First-principles data

Formula & Space group & Case & Functional & Remark & Calculated lowest direct band-gap energy E$_{dir}$ [eV] & measured \\
\hline
trigonal TiSi$_2$C$_3$ & P3m1 & - & GGA-PBE & - & 1.205 & - \\
rhombohedral Mg$_2$HfGeO$_6$ & R3 & - & GGA-PBE & - & 3.821 & - \\
trigonal Cd$_3$S$_2$Se & P3m1 & - & PBE0@PBE & - & 2.222 & - \\
InAlPSb & P-4m2 & - & PBEsol+D3 & doubtful: the gap is so narrow that the bands may be crossed or inverted & 0.128 & - \\
TlPbI2Br & P4/mmm & at 3 GPa & PBE0@PBE & - & 1.797 & - \\
orthorhombic ordered NaCl$_{0.6}$Br$_{0.4}$ & Immm & - & HSE06@PBE & - & 5.494 & - \\
rhombohedral NaInF$_4$ & R$\bar{3}$m & - & GGA-PBEsol & - & 4.430 & - \\
LaYS3 & P3m1 & - & HSE & - & 3.126 & LaYS3 (P21/m): band gap 2.0 eV (at an unstated temperature) \\
Sn2AsBr & Pmn21 & - & GLLB-SC & - & 1.069 & - \\
tetragonal Li$_3$SbO$_4$ & I4/mmm & +0.8% (001) biaxial strain & HSEsol & - & 3.835 & - \\
Hf2SiN4 & Pm & - & B3LYP & - & 3.930 & - \\
sulvanite-type Cu3TaS4 & P-43m & - & GGA-PBE & - & 2.330 & - \\
trigonal ordered W$_{0.5}$Mo$_{0.5}$S$_{1.75}$Se$_{0.25}$ & P3m1 & under an applied pressure of 2 GPa & rev-vdW-DF2 & - & 1.244 & - \\
trigonal PbTiBr$_6$ & P312 & - & HSE & - & 2.374 & - \\
tetragonal ordered Ba$_{0.5}$Sr$_{0.5}$TiO$_3$ & P4/mmm & ε_[001] = -1.5%, uniaxial & GLLB-SC & - & 3.939 & Ba0.5Sr0.5TiO3 (alloy, Pm-3m): smallest direct gap 3.96 eV (film, optical transmittance) \\
rhombohedral Li$_2$NbPO$_6$ & R3 & fixed Li$_2$NbAsO$_6$ cell & HSE06@PBE & - & 4.770 & - \\
trigonal Ga$_2$Al$_4$AsPSb$_4$ & P3m1 & -1.6% (0001) biaxial strain & PBE0@PBE & - & 1.399 & - \\
lithium niobate-type ZnGeO$_3$ & - & +2% biaxial (10$\bar{1}$0) strain at constant perpendicular cell length & HSE06@PBE & - & 2.569 & - \\
monoclinic ordered Zr$_{0.25}$Ti$_{0.75}$O$_2$ & C2/m & +2% (001) biaxial strain & GGA-PBE & - & 1.897 & - \\
orthorhombic ZrSi$_2$O$_6$ & C222 & under an applied pressure of 2 GPa & DFT-LDA & - & 5.101 & - \\
orthorhombic ordered Sn$_{0.5}$Si$_{0.5}$O$_2$ & Pmn2$_1$ & -0.5% (001) biaxial strain & PBE+D3 & - & 1.785 & - \\
triclinic MgSnS$_3$ & P1 & - & HSE & - & 1.872 & - \\
orthorhombic HfZr$_2$O$_6$ & Immm & under an applied pressure of 16 GPa & GGA-PBE & - & 3.949 & - \\
trigonal ordered W$_{0.5}$Mo$_{0.5}$Se$_{1.5}$Te$_{0.5}$ & P3m1 & -2.4% (0001) biaxial strain & r²SCAN & - & 1.206 & - \\
tetragonal ordered InP$_{0.5}$As$_{0.5}$ & P$\bar{4}$m2 & -3% (001) biaxial strain & HSE & - & 0.704 & - \\
BiS2 & C2/m & -1.6% uniaxial strain along [100] & SCAN & - & 1.404 & - \\
SnCdTe$_2$ & - & isolated sheet & vdW-DF-cx & - & 1.200 & - \\
LaAlO3 & P3m1 & - & GW (G₀W₀@PBE) & - & 4.054 & LaAlO3 (R-3c): band gap 5.6 eV (single crystal, optical measurement) \\
trigonal ScGe$_2$SbS$_5$ & P3m1 & -1% (0001) biaxial strain & rev-vdW-DF2 & - & 0.851 & - \\
trigonal AlBN$_2$ & P3m1 & -1.5% (0001) biaxial strain & GW (G₀W₀@PBEsol) & - & 6.362 & - \\
epsilon-GaTe & P-6m2 & - & rev-vdW-DF2 & - & 0.336 & GaTe (P63/mmc): smallest direct gap 1.45 eV (film, optical transmission) \\
ordered InTe$_{0.5}$Se$_{0.25}$S$_{0.25}$ & - & isolated sheet & HSE & doubtful: differences from other cells or methods may come from unequal k-meshes, smearings or other settings & 2.392 & - \\